Cr3W2 [No. 12] was studied in PET-OMat-S (machine-learned potential), where its shear modulus (VRH average) equals 117.8 GPa, its polycrystalline Young's modulus (Hill) equals 305.3 GPa, its Poisson's ratio (Hill) equals 0.296, its isotropic aggregate V_P equals 5.631 km s⁻¹, its polycrystalline shear wave velocity equals 3.030 km s⁻¹ and its Debye temperature derived from elastic moduli equals 422.4 K.

Within rVV10, C6H10Cl4N4Pd [No. 2] is found to have a shear modulus (VRH average) of 6.04 GPa, a polycrystalline Young's modulus (Hill) of 15.95 GPa and a Poisson's ratio (Hill) of 0.320.

Ag3Cu5 [No. 8] was studied in PET-MAD-S 1.6 (machine-learned potential), where its shear modulus (VRH average) equals 45.33 GPa, its polycrystalline Young's modulus (Hill) equals 120.4 GPa, its Poisson's ratio (Hill) equals 0.328, its isotropic aggregate V_P equals 4.293 km s⁻¹, its polycrystalline shear wave velocity equals 2.172 km s⁻¹ and its Debye temperature derived from elastic moduli equals 301.8 K.

Within SevenNet-0+D3(BJ) (machine-learned potential), Bi8Te3 [R-3m] is found to have a shear modulus (VRH average) of 13.72 GPa, a polycrystalline Young's modulus (Hill) of 37.17 GPa, an elastic stiffness c11 of 66.65 GPa, an elastic stiffness c12 of 27.95 GPa, an elastic stiffness c13 of 38.28 GPa and an elastic stiffness c33 of 44.92 GPa.

La2Zr2S7 [No. 227] was studied in SevenNet-l3i5 (machine-learned potential), where its shear modulus (VRH average) equals 25.89 GPa, its polycrystalline Young's modulus (Hill) equals 69.71 GPa, its elastic stiffness c11 equals 115.4 GPa, its elastic stiffness c12 equals 55.49 GPa, its elastic stiffness c44 equals 23.49 GPa and its Poisson's ratio (Hill) equals 0.346.

Hf2PtSi2 [No. 12] was studied in PET-OMat-S (machine-learned potential), where its shear modulus (VRH average) equals 69.89 GPa, its polycrystalline Young's modulus (Hill) equals 184.0 GPa, its Poisson's ratio (Hill) equals 0.316, its isotropic aggregate V_P equals 4.655 km s⁻¹, its polycrystalline shear wave velocity equals 2.414 km s⁻¹ and its Debye temperature derived from elastic moduli equals 313.8 K.

Within PET-MAD-S 1.6 (machine-learned potential), TiRu8 [No. 139] is found to have a shear modulus (VRH average) of 104.7 GPa, a polycrystalline Young's modulus (Hill) of 274.7 GPa, an elastic stiffness c11 of 393.8 GPa, an elastic stiffness c12 of 139.1 GPa, an elastic stiffness c13 of 196.8 GPa and an elastic stiffness c33 of 338.9 GPa.

As measured, unstrained TiO2 (P42/mnm) has a C12 of 177 GPa. As measured, unstrained TiO2 (rutile, P42/mnm) has a shear modulus of 109.48 GPa (single crystal, 298 K, Hill average from single-crystal constants, Brillouin scattering), a Young's modulus of 283 GPa (ceramic), a C11 of 273 GPa (single crystal, 293 K), a C13 of 149 GPa (single crystal, 293 K) and a C33 of 480 GPa (298 K). TiO2 [No. 136] (in the unit cell of SnO2) was studied in MACE-MPA-0 (machine-learned potential), where its shear modulus (VRH average) equals 63.97 GPa, its polycrystalline Young's modulus (Hill) equals 153.5 GPa, its elastic stiffness c11 equals 124.0 GPa, its elastic stiffness c12 equals 25.23 GPa, its elastic stiffness c13 equals 82.04 GPa and its elastic stiffness c33 equals 240.8 GPa.